compound & symmetry & system & functional & result & measured \\
\hline
lanthanum iodide (LaI$_{3}$) & P6$_{3}$/m & - & PBE & min. optical phonon freq. at Γ (imag. as negative) 39.51 cm^-1; relative permittivity ε$_{r}$ (electronic contribution, averaged over directions) 5.388; static refractive index n(0) averaged over directions 2.321; linear birefringence (e-ray index minus o-ray index) 0.134 & - \\
Na2MoO4 & Fd-3m & +1% biaxial strain in the (001) plane & PBEsol & min. optical phonon freq. at Γ (imag. as negative) 108.1 cm^-1; relative permittivity ε$_{r}$ (electronic contribution, averaged over directions) 2.922; static refractive index n(0) averaged over directions 1.710; linear birefringence (e-ray index minus o-ray index) -0.006 & unstrained Na2MoO4 (Fd-3m): refractive index 1.714 (powder, at 589 nm, grain immersion) \\
Sn$_{3}$PtS$_{7}$Se & R3m & [0001] axis strained by +1%, remaining dimensions unchanged & PBEsol & min. optical phonon freq. at Γ (imag. as negative) 63.32 cm^-1 & - \\
strontium selenide (SrSe) & Fm$\bar{3}$m & shear strain of +1.2% between the [001] and [110] directions & LDA & min. optical phonon freq. at Γ (imag. as negative) 143.0 cm^-1; relative permittivity ε$_{r}$ (electronic contribution, averaged over directions) 5.565; static refractive index n(0) averaged over directions 2.359 & unstrained SrSe (Fm-3m): refractive index 2.22 (at 589 nm); unstrained SrSe (rock-salt, Fm-3m): electronic permittivity 4.9 \\
lead manganite (PbMnO$_{3}$) & P6$_{3}$/mmc & - & PET-OMat-S (machine-learned potential) & min. optical phonon freq. at Γ (imag. as negative) -99.33 cm^-1 & - \\
L12 LaPd$_{3}$ & Pm$\bar{3}$m & -3% (001) biaxial strain, out-of-plane dimension fixed & PBEsol & min. optical phonon freq. at Γ (imag. as negative) 113.1 cm^-1 & - \\
InI3O9 & P63 & - & PBEsol & min. optical phonon freq. at Γ (imag. as negative) 53.75 cm^-1; relative permittivity ε$_{r}$ (electronic contribution, averaged over directions) 4.238; static refractive index n(0) averaged over directions 2.059; linear birefringence (e-ray index minus o-ray index) -0.125 & - \\
In$_{8}$Te$_{3}$Se$_{3}$S$_{2}$ & P3m1 & - & PET-OMat-S+D3(BJ) (machine-learned potential) & min. optical phonon freq. at Γ (imag. as negative) 11.36 cm^-1 & - \\